{"compound": "LiMg2F5", "space_group": "Cc, monoclinic", "method": "DFT-HSE06", "calculated band gap [eV]": 9.71}
{"compound": "Sr4Bi2O", "space_group": "I4/mmm, tetragonal", "method": "DFT-HSE06", "calculated band gap [eV]": 1.42}
{"compound": "LiBa4SbSe3", "space_group": "P63/mmc, hexagonal", "method": "DFT-r2SCAN", "calculated band gap [eV]": 1.09}
{"compound": "Mg2ZrBr6", "space_group": "P3m1", "method": "evGW0", "calculated band gap [eV]": 1.76}
{"compound": "La2I3", "space_group": "C2/m, monoclinic", "method": "DFT-HSE06", "calculated band gap [eV]": 0.50}
{"compound": "GaVO4", "space_group": "I-4", "method": "DFT-HSE06", "calculated band gap [eV]": 4.99}
{"compound": "K2MgSbI", "space_group": "P63/mmc, hexagonal", "method": "DFT-HSE06", "calculated band gap [eV]": 2.03}
{"compound": "Na4CrSe2Br3", "space_group": "R-3m", "method": "DFT-r2SCAN", "calculated band gap [eV]": 1.36}
{"compound": "AgAuIn2Se4", "space_group": "Pc", "method": "DFT-HSE06", "calculated band gap [eV]": 1.63}
{"compound": "TaBi", "space_group": "P4/nmm, tetragonal", "method": "DFT-PBE", "calculated band gap [eV]": 0.00}
{"compound": "K2Pd3S4", "space_group": "Fddd, orthorhombic", "method": "DFT-PBE", "calculated band gap [eV]": 1.15}
{"compound": "CrFeAs", "space_group": "P-62m, hexagonal", "method": "DFT-r2SCAN", "calculated band gap [eV]": 0.00, "measured": "band gap = 0 eV (metallic, no gap)"}